N_O in CaPbAlNbO6 in R3 was studied in the study of a defect (r2SCAN, against HSE06's band edges), where its defect formation energy E_f (EF at midgap, most favorable chemical potentials) equals 2.58 eV.

W3SeS5 in C2/m was studied in HSE06+D3, where its V/N equals 17.1 Å3/atom.

LiZr4O4N2 in P2/m was studied in r²SCAN, where its magnetic moment per atom equals 0.00 μB per atom.

Within HSE06, KNaCuSi4O10 in P-1 is found to have a calculated min. direct gap of 5.02 eV.

Within an estimate of Ce³⁺'s light (PBEsol ΔSCF and a learned potential's force constants, scaled to measurement), Ba2LuSi2O6F3 in P4/mmm is found to have an estimated Eem (Ce³⁺, 5d→4f) of 3.30 eV.

Within optB86b-vdW, the BiTeSe4(20-1) surface in P2/m is found to have a surface formation energy of 0.29 J/m².

Within r2SCAN+rVV10, Ga3I in I-42d is found to have a magnetic moment per atom of 0.00 μB per atom.

the molybdenum ditelluride(0001) surface in P-62c was studied in r2SCAN+rVV10, where its surface formation energy equals 0.15 J/m².